Calculated properties

C6HF5O [Cc] (-3% uniaxial strain along [100], other dimensions held) was studied in PBEsol0, where its calculated Eg equals 4.97 eV.

LaCuZnGe2 [I-4m2] was studied in HSE06 hybrid DFT, where its cell volume per atom equals 19.0 A^3/atom.

Within optPBE-vdW, CrSnS2 [R-3m] (spins up-up-down) is found to have a net spin moment of 0.24 μB per atom.

Within r2SCAN+D3(BJ), Bi2Se3 [C2/m, monoclinic] is found to have a cell volume per atom of 28.8 A^3/atom. In the lab, Bi2Se3 (R-3m) shows a volume of 28.38 Å³/atom (diffraction).

TiSn2Pt2Te10 [P3m1, trigonal] was studied in r2SCAN+rVV10, where its density ρ equals 7.561 g/cc, its mean NN distance equals 2.817 angstrom, its lattice parameter along the a axis equals 4.048 angstrom, its length of lattice vector c equals 30.20 angstrom and its average nearest-neighbor distance at the 3-coordinate Te site equals 2.820 angstrom.

ordered Mg0.2Cd0.8O [I4/m, tetragonal] was studied in DFT (PBEsol), where its calculated Eg equals 0.00 eV.

Ni2SSe2 [R-3m, rhombohedral] was studied in v2-sregTM, where its N(E) within ~0.2 eV of EF equals 0.648 states/eV per atom.

Within MGGAC, C10H7F2N3O [P-1, triclinic] (at p = 1 GPa) is found to have a calculated smallest direct gap of 3.761 eV.

joséite-B (Bi4Te2S) was studied in r2SCAN+D3(BJ)-ATM, where its cell volume per atom equals 32.9 A^3/atom.

Within r2SCAN meta-GGA, CdGa4Se7 [C2/c] is found to have a calculated smallest direct gap of 0.461 eV.

BaZrN2 [R-3m, rhombohedral] (+0.8% biaxial strain parallel to (10-10)) was studied in DFT (PBEsol), where its cell volume per atom equals 15.7 A^3/atom.

Within MGGAC, NbW3Se5Te3 [P3m1, trigonal] (under uniaxial strain of -1.5% in the [0001] direction) is found to have a calculated Eg of 0.00 eV.